compound	symmetry	system	measured	theory	remark	result
ordered AlAs0.5P0.5	P-4m2, #115	-	-	r²SCAN	-	r2SCAN Boltzmann-transport lattice thermal conductivity κl along the best-conducting direction at 300 K 69.47 W m-1 K-1
BaAg2Te2	Pnma, #62	(012) face	-	r²SCAN	-	surface energy 0.43 J/m^2
Cd2ZnSe3	Imm2, #44	-	-	r²SCAN+rVV10	-	r2SCAN Boltzmann-transport lattice thermal conductivity κl along the best-conducting direction at 300 K 5.53 W m-1 K-1
InAsO3	R3m, #160	-	-	r²SCAN	-	optical dielectric constant calculated with r2SCAN 3.54
KEuMo2O8	P-1, #2	-	-	r²SCAN	-	volume 14.5 Å³ per atom
Pr4Ni3C5	C2/m	(100) surface, no spin	-	r²SCAN	-	work function 2.81 eV
YHf3N4	P63/mmc, #194	-	-	r²SCAN, with independent particles	-	imaginary part of the film's refractive index at 365 nm 0.70; refractive index n of the film at 365 nm 1.62
ZnCl2	I-42d, #122	-	-	r²SCAN	-	net magnetic moment μ 0.00 μB/atom
ordered Ba1.5Sr0.5CaWO6	P1, #1	(103) face	-	r²SCAN+rVV10	-	surface energy 1.32 J/m^2
Ba2MgCoCr2F14	C2/c, #15	-	-	r²SCAN+U	-	bulk modulus 72 GPa
MgHfB4	Immm, #71	-	-	r²SCAN	-	net magnetic moment μ 0.00 μB/atom
ordered Mg0.5Cd0.5S	P-4m2, #115	(113) face	-	r²SCAN	-	surface energy 0.73 J/m^2
chalcopyrite ZnGeAs2	I-42d, #122	-	density = 5.26 g/cm³ (298 K, pycnometry)	r²SCAN+rVV10	-	mass per unit volume 5.37 g/cc; E_hull (compound itself excluded from the hull) -65 meV per atom; cohesive energy of the solid 3.18 eV per atom
CsAsOF4	P21/c, #14	-	-	r²SCAN+rVV10	-	net magnetic moment μ 0.00 μB/atom
Na2C2O4	P21/c, #14	-	volume = 11.71 Å³/atom (140 K, diffraction)	r²SCAN+rVV10	-	volume 11.4 Å³ per atom
Dy(CN2)F	Cmcm, #63	-	-	r²SCAN+rVV10	-	enthalpy of formation -1.94 eV per atom
Sc3Tc	P63/mmc, #194	(21-32) face	-	r²SCAN	perhaps lowered by a distortion	surface energy 1.19 J/m^2
Cu4Al7	I4/mmm	-	-	r²SCAN	-	enthalpy of formation -0.10 eV per atom
MnFeGa2	I4/mmm, #139	(100) face	-	r²SCAN	-	surface energy 1.45 J/m^2
beta-NaFeO2-type MgSiN2	-	-	-	AMSET without the carriers' screening of phonons (r²SCAN's bands fitted to HSE06's, with spin-orbit coupling)	-	polar optical phonon (POP) fraction of intrinsic hole scattering at 600 K 79 %; p-type power factor anisotropy at 600 K (AMSET, best-axis peak over worst-axis value at the same doping) 3.8; p-type PF_max (AMSET, best axis, 600 K) 11.5 μW/(cm K²); AMSET-predicted p-type electrical conductivity at a carrier density of 10¹⁹ cm⁻³ and T = 600 K 6 S/cm; hole mobility at p = 10¹⁹ cm⁻³ and 600 K (AMSET) 4 cm²/Vs
Ba4Au3Ga	Pmm2, #25	-	-	r²SCAN+rVV10	-	volume 33.3 Å³ per atom
Na2Se2O7	P-1, #2	-	-	r²SCAN	-	κ_lat along the a axis at 300 K from the phonon Boltzmann equation in r2SCAN 0.81 W m-1 K-1; lattice thermal cond. κ_latt ∥ b (T = 300 K, r2SCAN, Boltzmann eq.) 1.09 W m-1 K-1; lattice contribution to the c-axis thermal conductivity at 300 K from Boltzmann transport theory at the r2SCAN level 1.00 W m-1 K-1; κ-weighted median phonon MFP (r2SCAN, BTE, 300 K) 7.3 nm; isotopically pure average lattice thermal conductivity at 300 K (r2SCAN, BTE) 0.99 W m-1 K-1; 4-phonon to total scattering rate ratio for heat-carrying modes (phonon BTE, r2SCAN, 300 K) 25.7 %
Mg2HgTe3	Imm2, #44	(100) face	-	r²SCAN	-	surface energy 0.26 J/m^2
LiCu	Fd-3m, #227	-	-	r²SCAN	-	enthalpy of formation 0.01 eV per atom